First-principles data

PBEsol predicts that Ca1 Cl1 N1 Sr1 (R-3m) has an atomic volume of 20.3 A^3/atom.
PBEsol gives Cu2 Sc3 Zn1 (P4/mmm) (-0.5% [110] uniaxial strain) an atomic volume of 17.0 A^3/atom.
r2SCAN gives As1 Bi5 Nb5 Ta1 (Imm2) an atomic volume of 22.1 A^3/atom.
Measurements on unstrained LaH2 (Fm-3m) find a volume of 15.00 Å³/atom (diffraction). LDA gives cubic LaH2 (+2% isotropic strain within the (110) plane) an atomic volume of 14.7 A^3/atom.
r2SCAN gives Ba1 Ga1 Si2 Zn1 (I-4m2) an atomic volume of 21.0 A^3/atom.
In experiments on SiS2 (I-42d), the volume is 21.34 Å³/atom (diffraction). PBEsol predicts that tetragonal SiS2 (I-42d) has an atomic volume of 21.7 A^3/atom.
Experimentally, unstrained V2O3 (R-3c) has a volume of 9.88 Å³/atom (diffraction). PBEsol gives rhombohedral V2O3 (+0.8% [0001] uniaxial strain) (remark: doubtful) an atomic volume of 9.4 A^3/atom.
Measurements on HgTe (F-43m) at ambient pressure find a volume of 33.50 Å³/atom (diffraction). Stillinger-Weber (force field) predicts that HgTe (F-43m) (at 1 GPa) has an atomic volume of 32.9 A^3/atom.
EAM (force field) predicts that Co1 Ni1 Pt2 (P2/m) has an atomic volume of 12.8 A^3/atom.
r2SCAN gives Co3 Fe2 Mn1 (P4/mmm) (-2.4% isotropic strain within the (110) plane) an atomic volume of 11.1 A^3/atom.
PET-MAD-S 1.6 (machine-learned potential) gives Ga2 S1 Se1 Te2 Zn1 (P1) an atomic volume of 26.7 A^3/atom.
PBEsol predicts that Cu2 Ga1 Ni2 Zr1 (Imm2) has an atomic volume of 13.0 A^3/atom.
Experimentally, F1 Se1 Y1 (Pnma) has a volume of 21.28 Å³/atom (diffraction). LDA gives F1 Se1 Y1 (P-6m2) an atomic volume of 17.2 A^3/atom.
AM05 predicts that ZrPd2Zn (I4/mmm) has an atomic volume of 15.7 A^3/atom.
r2SCAN+SOC predicts that Cu2 Zn3 (R-3m) has an atomic volume of 12.7 A^3/atom.
r2SCAN gives Ag1 Ca1 Ga2 Si1 (Imm2) an atomic volume of 19.3 A^3/atom.
HSE06 predicts that Mg1 S1 Se2 Zn2 (Cmc21) has an atomic volume of 23.1 A^3/atom.
PBEsol predicts that C1 Si3 (C2/m) has an atomic volume of 14.6 A^3/atom.
PET-OMat-S (machine-learned potential) gives Al1 Mg2 Na1 S4 (I-42m) (+2.4% isotropic strain within the (100) plane) an atomic volume of 23.7 A^3/atom.
PET-MAD-S 1.6 (machine-learned potential) predicts that Ag1 Cd2 Zn1 (P4mm) (remark: doubtful: it relaxed to a cell whose proportions differ from the given one's by over 8%) has an atomic volume of 18.4 A^3/atom.
PET-OMAD-S (machine-learned potential) predicts that Ti2VC2N (C2/m) has an atomic volume of 9.3 A^3/atom.
HSE06 gives Mg2BiAsP2 (P1) an atomic volume of 24.5 A^3/atom.
r2SCAN gives Al3 Ga1 P1 Sb3 (Pm) an atomic volume of 26.9 A^3/atom.
PET-MAD-S 1.6 (machine-learned potential) predicts that Ca3In2Al (P4/mmm) has an atomic volume of 27.4 A^3/atom.